DFT results

Q: What does MACE-MPA-0 (machine-learned potential) give for Ta2SrLi2Te7 in I4/mmm?
A: The volume is 28.3 Å³/atom.

Q: What does SevenNet-0+D3(BJ) (machine-learned potential) give for wurtzite ZnO?
A: The volume is 12.2 Å³/atom.
When it is measured, the volume is 11.90 Å³/atom (293 K, diffraction).